DFT results

With HSE06, we obtain for HfTiSi (Pnma, No. 62) a calculated band gap of 0.00 eV.
Calculations on Hf2TiSe3Te3 (P3m1, No. 156) with LDA (remark: doubtful) yield a density of states within about 0.4 eV of the Fermi level of 0.299 states/eV per atom.
With HSE06, we obtain for a neutral Ba vacancy in BaCu2InS4 (I-42m) (32-atom cell) (remark: doubtful: the average over energy may be far from the value at the Fermi level itself, and can even change the other way) a density of states within about 0.4 eV of the Fermi level of 0.283 states/eV per atom.
Calculations on the (010) surface of MgCd2Zn2S5 (Cm, No. 8) (3.9 Å film) with PBEsol yield a surface energy of 0.41 J/m².
Calculations on a neutral Ti vacancy (site 2 of 4) in Ti4V2C3N3 (P4mm) (48-atom cell) with r2SCAN yield a mean outward shift of the defect site's first shell of neighbours of 0.021 Å and a largest shift of a host atom of 0.105 Å.
Calculations on a neutral Zn vacancy (next to 4 Ni, 9 Zn and 1 Zr) in ZrNi5Zn7 (C2) (26-atom cell) with r2SCAN yield a mean outward shift of the defect site's first shell of neighbours of -0.009 Å and a largest shift of a host atom of 0.212 Å.
With r2SCAN, we obtain for a neutral vanadium antisite on the iron site in V6MoFe (Pm-3, No. 200) (32-atom cell, from the pure elements) a defect formation energy of 0.19 eV.
Calculations on Pb6Te3SeBr4 (P1, No. 1) with HSE06 yield a calculated band gap of 1.64 eV.
With AM05, we obtain for scandium incorporated on the silver sublattice (Sc_Ag) in L1₂-ordered Pt3Ag (1 in 8) (remark: doubtful: it includes the strain energy of another functional's geometry) a substitution energy of -4.18 eV.
With HSE06, we obtain for the (010) surface of LaO2 (C2/m, No. 12) (6.1 Å film) a calculated smallest direct gap of 3.497 eV.
Calculations on In3Ga2As2PSb2 (C2, No. 5) with PBEsol (remark: doubtful: it relaxed to a cell whose proportions differ from the given one's by over 8%) yield an energy of formation of -0.14 eV per atom.
With r2SCAN+D3(BJ), we obtain for arsenic incorporated on the selenium sublattice (As_Se) (site 1 of 5) in Hf4TaSe10 (P-3m1, No. 164) (1 in 40) a substitution energy of 2.20 eV.
Calculations on the (11-20) surface of Ta4Mo3 (R3m, No. 160) (6.8 Å film) with PBEsol yield a surface energy of 2.95 J/m².
With HSE06, we obtain for the (110) surface of Zn2SeTe (I-42d, No. 122) (6.2 Å film) a surface energy of 0.33 J/m².
With r2SCAN, we obtain for BaCuCrAs2 (I-4m2) a net moment of 0.60 μB per atom.
With HSE06, we obtain for a neutral nitrogen vacancy (V_N) (site 1 of 4) in GaAl2N3 (C2/m, No. 12) (48-atom cell) a calculated widest gap near the Fermi level of 2.478 eV, a calculated gap between filled and empty levels of 0.540 eV, a net spin moment of the cell of 1 μB and a largest spin moment on one atom of 0.122 μB. When GaAl2N3 (alloy, P63mc) is measured, the band gap is 4.87 eV (film, optical transmittance and reflectance).
Calculations on the (001) surface of NaCl-type thorium monocarbide (13.2 Å film) with r2SCAN+SOC yield a calculated band gap of 0.00 eV. In the lab, bulk ThC (Fm-3m) shows a band gap of 0 eV (a metal, no gap).
Calculations on manganese incorporated on the chromium sublattice (Mn_Cr) (next to 8 Cr) in V3Cr4 (R-3, No. 148) (1 in 16) with PET-OMat-S (machine-learned potential) yield a substitution energy of -0.23 eV.
With PBEsol, we obtain for Ca2Mg3Ag (P6_3/mmc, No. 194) (remark: without LO-TO splitting) a top optical phonon of 300 cm⁻¹.
With r2SCAN, we obtain for CuCoS2 (R-3m) a calculated band gap of 0.51 eV.
With r2SCAN, we obtain for titanium incorporated on the chromium sublattice (Ti_Cr) in Zr2CrZn (P4/mmm, No. 123) (1 in 8) (remark: doubtful) a lattice constant a of 3.293 Å, a lattice constant c of 6.880 Å and a change in volume per atom of 5.278 %.
With MS0, we obtain for MgSe2 (C2/m, No. 12) (remark: doubtful: it relaxed to a cell whose proportions differ from the given one's by over 8%) an energy of formation of -0.85 eV per atom.
With r2SCAN, we obtain for Sc2Co3Al (P6_3/mmc, No. 194) a volume of 13.9 Å³ per atom.
With HSE06, we obtain for the (100) surface of ZnTe (Pmmn) (8.6 Å film) a calculated band gap of 2.65 eV. As measured, bulk ZnTe (phase not stated) has a band gap of 2.26 eV (300 K, direct; zincblende and wurtzite not distinguished).
Calculations on a neutral arsenic antisite on the tellurium site (As_Te) in Sc8As3PTe3 (R-3m, No. 166) (30-atom cell) with HSE12s yield a density of states within about 0.4 eV of the Fermi level of 0.422 states/eV per atom.
With PBEsol, we obtain for Sc10BC (C2/m, No. 12) an energy of formation of -0.08 eV per atom.
Calculations on a neutral Hg-on-Zn antisite in HgZnS2 (R3m) (28-atom cell) with HSE06 yield a mean outward shift of the defect site's first shell of neighbours of 0.169 Å and a largest shift of a host atom of 0.172 Å.
Calculations on BeGeN2 (Pna21) with HSE06 yield a calculated smallest direct gap of 5.095 eV. When BeGeN2 (Pmc21) is measured, the band gap is 4.9 eV (powder, diffuse reflectance).
Calculations on lead incorporated on the indium sublattice (Pb_In) (5-fold site) in Mg3In2O6 (R3m, No. 160) (1 in 6) with PBEsol (remark: doubtful: this method may have relaxed the cell to another structure than the given one) yield a net spin moment of the cell of 0.125 μB and a largest spin moment on one atom of 0.024 μB.
With HSE12s, we obtain for Nb2VGe6 (C222, No. 21) a calculated band gap of 0.00 eV.
With vdW-DF3-opt1, we obtain for SrMg6La5 (Immm) a density of states within about 0.4 eV of the Fermi level of 1.048 states/eV per atom.
With LDA, we obtain for the (001) surface of Fe2Al3 (I4/mmm, No. 139) (7.1 Å film) a work function of 3.41 eV.